DFT results

GLLB-SC run on Ca2AsCl [#156] finished: calculated band-gap energy = 3.58 eV
HSE06@PBE run on MgCdHgSe3 [#156], under biaxial strain of +1.6% in the (11-20) plane, other dimensions fixed finished: calculated band-gap energy = 0.93 eV
HSE06 run on Bi3SbTe6, sheet, ε_biax = +2.4% in plane finished: calculated band-gap energy = 1.07 eV
RPBE run on VSiC2 [#156] finished: calculated band-gap energy = 0.00 eV
HSE06 run on Ga6As2PSb3 [#157], at the lattice parameters of Al6As2PSb3 finished: calculated band-gap energy = 0.00 eV
LDA run on YSc2N3 [#71] finished: calculated band-gap energy = 0.00 eV
PBE run on WMn [#65], shear strain of +2.25% between the [100] and [001] directions finished: calculated band-gap energy = 0.00 eV
PBE run on AgAu3S2 [#12] finished: calculated band-gap energy = 0.22 eV
PBE run on VCoNiSi6 [I4mm] finished: calculated band-gap energy = 0.00 eV
GW (G0W0 from PBEsol) run on HfSn3O8 [#121], at the lattice parameters of HfZr3O8 finished: calculated band-gap energy = 3.06 eV
r²SCAN run on HfSi3O8 [P2/m], on the lattice of GeSi3O8 finished: calculated band-gap energy = 2.26 eV
PBEsol run on CdHg2Zn3Te6 [#8] finished: calculated band-gap energy = 0.26 eV
r²SCAN run on CZTSe [#121], under biaxial strain of +1.6% in the (001) plane, other dimensions fixed finished: calculated band-gap energy = 0.00 eV [lab value: unstrained Cu2ZnSnSe4 (I-4): band gap 1.0 eV]
HSE06 run on SiSn [R3m] finished: calculated band-gap energy = 0.99 eV
LDA (VWN) run on KMnH3 [#221] finished: calculated band-gap energy = 0.00 eV
HSE06@PBE run on Mg3Ag2Te4 [#215] finished: calculated band-gap energy = 1.72 eV
PBE run on BaHfO2F2 [#160] finished: calculated band-gap energy = 4.68 eV
PBEsol run on Se2MoO9 [#65], 3 GPa finished: calculated band-gap energy = 0.00 eV
PBE0@PBE run on Li2TaNbO6 [Pmm2] finished: calculated band-gap energy = 4.51 eV
PBEsol run on TlNiSb2 [#115], at the lattice parameters of TlAlSb2 finished: calculated band-gap energy = 0.00 eV
mBJ run on OsSnSe [Pmn21] finished: calculated band-gap energy = 0.77 eV
LDA (VWN) run on RuCo3Ge2Si2 [#8], under biaxial strain of -3% in the (001) plane finished: calculated band-gap energy = 0.00 eV
PBE0@PBE run on B4 magnesia finished: calculated band-gap energy = 5.87 eV [lab value: MgO (rock-salt, Fm-3m): band gap 7.8 eV (approximate)]
HSE06@PBE run on Na3TaNb2O9 [P-3m1], at 15 GPa finished: calculated band-gap energy = 3.82 eV